DFT results

Hg1 O4 S1, isolated sheet by HSE06@PBE (remark: doubtful) → calculated widest gap near the Fermi level 4.016 eV
trigonal N6 Ti5 Zr1 [P3̄m1] by rSCAN → density of states within about 0.4 eV of the Fermi level 0.382 states/eV per atom
tetragonal Hf1 O6 Ru1 Sr2 [I4/m] by MACE-MPA-0 (machine-learned potential) (remark: without LO-TO splitting) → highest zone-center phonon 730 cm-1
cubic PdSe₂ by DFT-PBE → volume 21 Å³/atom [expt.: PdSe2 (Pbca): volume 21.20 Å³/atom (diffraction)]
orthorhombic Ba1 Bi1 Sr1 [Imm2], (010) slab, 10.6 Å thick by DFT-PBE → electron affinity 1.0 eV
cubic Mg1 O1 [Fm3̄m], (110) slab, 4.5 Å thick by HSEsol → electron affinity 2.9 eV [expt.: Mg1 O1 (Fm-3m): electron affinity 1 eV]
TiWRh2 [P4/mmm], (110) surface, 3.9 Å film by DFT-r2SCAN → work function 4.3 eV
tetragonal Ni1 Pt1 Si2 [P4mm], (110) slab, 9.2 Å thick by MACE-MPA-0 (machine-learned potential) → surface energy 0.9 J/m2